First-principles data

Formula	Space group	Functional	Remark	Result	experiment
Bi2InRhO6	No. 14	r²SCAN	-	nearest-neighbour Rh–O distance 2.05 Å; nearest-neighbour In–O distance 2.17 Å; nearest-neighbour Bi–O distance 2.31 Å	-
C9H6Cu3O9	No. 11	r2SCAN+rVV10	-	average Bader volume per Cu atom 10.4 Å3; average Bader volume per H atom 4.6 Å3; average Bader volume per C atom 8.1 Å3; average Bader volume per O atom 14.5 Å3	-
CsCuHgF6	No. 74	r²SCAN	-	average Cs Bader charge 0.95 e; average Cu Bader charge 1.76 e; average Hg Bader charge 1.36 e; average F Bader charge -0.68 e	-
C13H13F3O3S	No. 9	HSE	-	calculated bandgap 4.9 eV	-
K2AuSbCl6	No. 1	r2SCAN+rVV10	-	E above hull 76 meV per atom; cohesive energy per atom 3.02 eV atom⁻¹; D_calc 3.40 g/cm3; E_form (SOC) -1.378 eV atom⁻¹	-
Ba2Zn15In2	No. 166	r²SCAN	-	average Ba Bader charge 1.10 e; average Zn Bader charge -0.14 e; average In Bader charge -0.08 e	-
Sc2TaRu5B2	P4/mbm	r²SCAN	-	density of states at the Fermi level with spin-orbit coupling 0.60 per eV per atom; cohesive energy including spin-orbit coupling 6.48 eV atom⁻¹	-
Gd(OH)S	No. 11	r²SCAN	-	E above hull 0.0 meV per atom; cohesive energy per atom 5.26 eV atom⁻¹; D_calc 5.32 g/cm3	-
C6H12CaN4O9S2	No. 2	r2SCAN+rVV10	-	elastic stiffness C11 39.6 GPa; elastic stiffness C12 26.7 GPa; elastic stiffness C13 17.3 GPa; elastic stiffness C22 82.5 GPa; elastic stiffness C23 25.3 GPa; elastic stiffness C33 48.4 GPa	-
Pt7Cu4	P1	r²SCAN	-	density of states at the Fermi level with spin-orbit coupling 0.90 per eV per atom; cohesive energy including spin-orbit coupling 4.80 eV atom⁻¹	-
SrCeAsP	No. 160	r2SCAN with spin–orbit coupling	-	r2SCAN band gap with spin-orbit coupling 0.70 eV	-
BaCa2EuSb2O	No. 107	r2SCAN+rVV10	-	net magnetization 1.0 μ_B/atom	-
Sr2HgIrO6	No. 148	r²SCAN	-	absolute value of the spin moment μS at the Ir site (SOC included) 1.08 Bohr magnetons; absolute value of the spin moment μS at the O site (SOC included) 0.16 Bohr magnetons	-
BaGaWO5	No. 15	r2SCAN+U	-	tungsten 5d occupation number per atom 3.2; centre of gravity of the occupied W 5d states with respect to the top of the valence band -5.10 eV; oxygen 2p occupation number per atom 5.0; centre of gravity of the occupied O 2p states with respect to the top of the valence band -4.23 eV	-
SmCd2	No. 191	r²SCAN	-	bare plasma frequency ωpl 4.79 eV; root mean square (RMS) electron velocity on the Fermi surface 5.61 ×10⁵ m/s; bulk resistivity × electron mean free path 12.8 ×10⁻¹⁶ Ω m²; minimum unscreened plasma frequency 4.17 eV; maximum Drude plasma frequency 5.83 eV; resistivity × MFP along the best axis 8.44 ×10⁻¹⁶ Ω m²	-
C20H6F8N6O6	P-1	r2SCAN+rVV10	-	elastic stiffness C44 11.8 GPa; elastic stiffness C55 6.2 GPa; elastic stiffness C66 5.9 GPa; elastic stiffness C14 -0.4 GPa; elastic stiffness C15 -1.2 GPa; elastic stiffness C16 -1.9 GPa	-
Fe5Al3	No. 65	r²SCAN	-	optical reflectivity R at 450 nm 52 %; optical reflectivity R at 550 nm 52 %; optical reflectivity R at 633 nm 46 %; optical reflectivity R at 650 nm 46 %	-
CrNi2Pt9	P4/mmm	r²SCAN	-	3d-projected local density of states at the Fermi level per eV per chromium atom 1.31; 3d-projected local density of states at the Fermi level per eV per nickel atom 1.78; 5d-projected local density of states at the Fermi level per eV per platinum atom 1.06	-
W2CoPt8	No. 12	r²SCAN	-	net magnetization 0.2 μ_B/atom	-
AgBiS2 (silver bismuth disulfide)	No. 141	r²SCAN	-	average volume per atom 22 Å³/atom	AgBiS2 (P-3m1): volume = 22.79 Å³/atom (diffraction)
Sr2Ir2In	No. 15	r²SCAN	metallic, and in good metals electrons carry most of the heat	Pugh's ductility index (B/G) 2.23; longitudinal wave speed cL 3.56 km s⁻¹; S-wave velocity VS 1.89 km s⁻¹; average sound speed v_avg 2.11 km s⁻¹; ΘD 215 K; glass limit of κ_lat 0.48 W/m-K	-
HfCuBi	No. 139	r2SCAN+rVV10	-	average volume per atom 22 Å³/atom	-
Rb3La2PuO6	No. 12	r2SCAN+U	-	average volume per atom 19 Å³/atom	-
Ta4CuGe	I422	r²SCAN	-	absorptive part ε2 of the interband dielectric function averaged from 800 to 2500 nm 34	-